DFT results

MnIr8 (I4/mmm, #139)
functional: DFT-LDA
density of states N(E) averaged over approximately EF ± 0.2 eV: 0.864 states/eV per atom
degree of spin polarisation around EF: 1.98 %
largest atomic spin magnetic moment: 1.958 μB

WO3 (P-421m, #113), under biaxial strain of -2.25% in the (100) plane
functional: r2SCAN+rVV10
V/N: 13.3 Å³/atom
observed: unstrained WO3 (P21/c): volume = 13.22 Å³/atom (diffraction)